{"formula": "Ti2MoGe2", "sg": "P4/mbm, No. 127", "xc": "hybrid DFT (HSE06)", "volume per atom [Å^3/atom]": 15.4}
{"formula": "Sn3Te4", "sg": "P21/c", "xc": "DFT (r2SCAN)", "calculated band gap [eV]": 0.00}
{"formula": "Pd10SeS7", "sg": "P1", "case": "-1% uniaxial strain along [010]", "xc": "DFT (r2SCAN)", "a [angstrom]": 4.512, "unit cell dimension b [angstrom]": 6.428, "length of lattice vector c [angstrom]": 10.82, "density [g/cm^3]": 7.400, "mean distance to the closest neighbouring atom [angstrom]": 2.347, "shortest Pd nearest-neighbour distance [angstrom]": 2.326}
{"formula": "SnPtS4", "sg": "P3m1, No. 156", "xc": "GW (G0W0@PBEsol)", "calculated minimum direct energy gap [eV]": 2.081}
{"formula": "HfTe3", "sg": "P4/nmm", "xc": "DFT-PBEsol", "volume per atom [Å^3/atom]": 27.2}
{"formula": "NbSn4S8Se2", "sg": "P3m1, No. 156", "xc": "hybrid DFT (HSE06)", "electronic DOS in a window of about ±0.4 eV centered on the Fermi energy [states/eV per atom]": 0.113}
{"formula": "FeB4", "sg": "Pnnm", "measured": "band gap = 0 eV (a metal, no gap)", "xc": "MS2", "calculated band gap [eV]": 0.00}
{"formula": "Fr2HfCl6", "sg": "P-3m1, No. 164", "xc": "hybrid DFT (HSE06)", "calculated minimum direct energy gap [eV]": 5.641}
{"formula": "Fe7Co5PtNi", "sg": "P4mm", "case": "at 5 GPa", "xc": "DFT (r2SCAN)", "a [angstrom]": 2.804, "length of lattice vector c [angstrom]": 20.45, "density [g/cm^3]": 9.698, "mean distance to the closest neighbouring atom [angstrom]": 2.445, "shortest Co nearest-neighbour distance [angstrom]": 2.417, "first-shell Co bond distance (max.) [angstrom]": 2.835}
{"formula": "Ta2NbSbO10", "sg": "Pm, No. 6", "case": "+3% biaxial strain in the (010) plane", "xc": "rev-vdW-DF2", "remark": "doubtful", "hole effective mass (harmonic mean over directions) [mₑ]": 5.387}
{"formula": "Cs2MnCl4", "sg": "I4/mmm", "xc": "HISS", "remark": "not the ground state", "Debye temperature Θ_D from the average sound velocity [K]": 170.9}
{"formula": "titanium", "sg": "Fm-3m, No. 225", "xc": "MACE-MPA-0 (machine-learned potential)", "elastic stiffness constant C11 [GPa]": 122.5, "elastic stiffness constant C12 [GPa]": 128.2, "elastic stiffness constant C44 [GPa]": 68.64}
{"formula": "C2H2BClF3N", "sg": "P-1, No. 2", "case": "at 1.5 GPa", "xc": "rev-vdW-DF2", "calculated minimum direct energy gap [eV]": 4.520}
{"formula": "LaScAl2O6", "sg": "Imm2", "xc": "vdW-DF", "conduction-band effective mass [mₑ]": 1.75}
{"formula": "C3HClTe3", "sg": "P2_1/c, No. 14", "case": "at 2 GPa", "xc": "r2SCAN+D3(BJ)", "volume per atom [Å^3/atom]": 20.6}
{"formula": "Ag3SO4F", "sg": "P-43m, No. 215", "xc": "hybrid DFT (HSE06)", "calculated band gap [eV]": 2.63}
{"formula": "Ca3ZnO", "sg": "Pm-3m, No. 221", "xc": "hybrid DFT (HSE06)", "bulk modulus B_0 [GPa]": 48}
{"formula": "Co2LiSi", "sg": "Fm-3m", "xc": "PET-OMat-S (machine-learned potential)", "longitudinal acoustic velocity (polycrystalline average) [km s⁻¹]": 7.175, "speed of sound (shear waves, polycrystal) [km s⁻¹]": 4.264, "Debye temperature Θ_D from the average sound velocity [K]": 647.8}
{"formula": "HfPd5", "sg": "Cmmm", "case": "on the lattice of MoPd5", "xc": "hybrid DFT (HSE06)", "electronic DOS in a window of about ±0.2 eV centered on the Fermi energy [states/eV per atom]": 0.215}
{"formula": "NiAl5", "sg": "P-3m1, No. 164", "xc": "MACE-MPA-0 (machine-learned potential)", "volume per atom [Å^3/atom]": 15.2}
{"formula": "CdHgZnSe3", "sg": "P3m1, No. 156", "xc": "hybrid DFT (HSE06)", "calculated band gap [eV]": 0.64}
{"formula": "Sc5HfAu4", "sg": "P4/mmm, No. 123", "xc": "DFT (r2SCAN)", "volume per atom [Å^3/atom]": 20.2}
{"formula": "Ca2TaPt4Si3", "sg": "P-4m2, No. 115", "xc": "hybrid DFT (HSE06)", "remark": "without LO-TO splitting", "highest phonon wavenumber at q = 0 (without LO–TO splitting) [cm-1]": 370}
{"formula": "Ti2MoAl3", "sg": "Cmmm", "xc": "LAK", "electronic DOS in a window of about ±0.2 eV centered on the Fermi energy [states/eV per atom]": 0.657}
{"formula": "CoIr2Pd3", "sg": "R32, No. 155", "xc": "SevenNet-0 (machine-learned potential)", "formation energy [eV/atom]": 0.10}
{"formula": "Ba2PbTe3", "sg": "P-3m1", "case": "-1% biaxial strain in the (0001) plane", "xc": "hybrid DFT (HSE06)", "volume per atom [Å^3/atom]": 40.1}
{"formula": "OsSbP", "sg": "Pmn2_1, No. 31", "xc": "DFT-PBEsol", "volume per atom [Å^3/atom]": 17.8}
{"formula": "Lu2AlNbO7", "sg": "Cm, No. 8", "case": "+1.6% biaxial strain in the (001) plane", "xc": "MACE-MPA-0 (machine-learned potential)", "E(ε) − E(0) [meV atom⁻¹]": 4.529, "avg. in-plane stress (+ = tension) [GPa]": 3.098}
{"formula": "Heusler MnIr2Ga", "xc": "hybrid DFT (HSE06)", "electronic DOS in a window of about ±0.2 eV centered on the Fermi energy [states/eV per atom]": 0.274, "DOS spin polarization near E_F [%]": 54.53, "maximum spin magnetic moment on a single atom [μ_B]": 4.018}
{"formula": "Pt3AuAs8", "sg": "R-3, No. 148", "xc": "PET-MAD-S 1.6 (machine-learned potential)", "bulk modulus B_0 [GPa]": 118}
{"formula": "GaAl4N5", "sg": "I4/m, No. 87", "case": "-3% uniaxial strain along [100]", "xc": "PET-MAD-S 1.6 (machine-learned potential)", "E(ε) − E(0) [meV atom⁻¹]": 9.039, "uniaxial stress (tension positive) [GPa]": -11.89}
{"formula": "MnFe8Ni3", "sg": "Pmmm, No. 47", "case": "at 7.5 GPa", "xc": "DFT-PBEsol", "electronic DOS in a window of about ±0.4 eV centered on the Fermi energy [states/eV per atom]": 1.161, "DOS spin polarization near E_F [%]": -26.89, "maximum spin magnetic moment on a single atom [μ_B]": 2.772}